Simulation summary

Crystal	Symmetry	Case	Method	Theoretical band-gap energy [eV]	measured
delafossite copper gallium oxide	R-3m	-	LDA	0.94	band gap = 2.55 eV (powder, optical absorption)
SnPtRuSc	I-4m2	(100)-oriented surface, 6.4-Å-thick slab	optB88-vdW	0.00	-
Sr4O3F2	C2/m	-	PBEsol	3.46	-
Mg2SeI2	P-3m1	two-dimensional structure, thickness of 3 layers	LDA	2.40	-
K2NiF4-type ZrBa2O4	-	-	HSE06	4.62	-
BiSn4In10	I4/m	(100)-oriented surface, 11.2-Å-thick slab	r2SCAN+SOC	0.00	-
ZnPtSr	-	(10-10)-oriented film, slab thickness of about 12 Å, surface indexed in the ordered cell	MS-B86bl	0.00	-
Ga3Al4B3P8As2	Cm	-	r²SCAN	0.82	-
Zr2InAl	P4/mmm	(110) surface, 8.6 Å film	r²SCAN	0.00	-
ScSrAs	P4/nmm	-	MS-B86bl	0.00	-
CuPd2Sc	I4/mmm	(100)-oriented surface, 10.1-Å-thick slab	r2SCAN+SOC	0.00	-
CaSc4Zn5	P4/mmm	-	WC	0.00	-
Ga2Mg2S5	P-3m1	two-dimensional structure, thickness of 2 layers	TASK	2.77	-
BiCs2F6	P-3m1	-	HSE06	0.00	-
Ca2OS	Pmmn	-	DD-RSH-CAM	4.41	-
FeHf4Si	P4/mcc	(110)-oriented surface, 9.0-Å-thick slab	PBEsol	0.00	-
Cr3Nb2C2	C2/m	-	HSE06	0.00	-
Hf2CBi	P63/mmc	-	r2SCAN+SOC	0.00	-
germanium ditelluride (GeTe2)	I-42d	(110)-oriented surface, 16.4-Å-thick slab	HSEsol+SOC	0.27	GeTe2 (amorphous): optical gap = 0.85 eV (film, as-deposited, 100 nm thick, Tauc plot)
HfCu2Al	P63/mmc	-	HSE06	0.00	-
Y2PtIn	-	(110) film, about 10 Å thick (on the ordered crystal's own axes), with Cd for the outermost In	HSE06	0.00	-
SnAu2Lu2	P42/mnm	(101)-oriented surface, 10.5-Å-thick slab	r²SCAN	0.00	-
Sn4AuIr	P4/mmm	-	HISS	0.00	-
GaAlZr6Se2	Amm2	-	HSE12s	0.00	-